monoclinic Ba2Zn2Sb3 in C2/m
functional: r²SCAN+rVV10
elastic shear modulus: 26 GPa
elastic modulus: 64 GPa

L12 ScPt3
functional: DFT-r2SCAN
E_f: -1.12 eV atom⁻¹
expt.: formation enthalpy -380 kJ/mol

orthorhombic Al2GeSe in Pna21
functional: DFT-r2SCAN
elastic shear modulus: 35 GPa
elastic modulus: 88 GPa

trigonal YCrTeO6 in P-31c
functional: Boltzmann equation in r²SCAN
remark: without scattering by spins
κph anisotropy ratio (max/min, 300 K, r2SCAN-BTE): 1.46
r2SCAN BTE phonon thermal conductivity κph in the direction of poorest heat conduction at room temperature: 9.51 W/m-K
lattice thermal conductivity (κxx + κyy + κzz)/3 at room temperature (r2SCAN, BTE): 12.45 W/m-K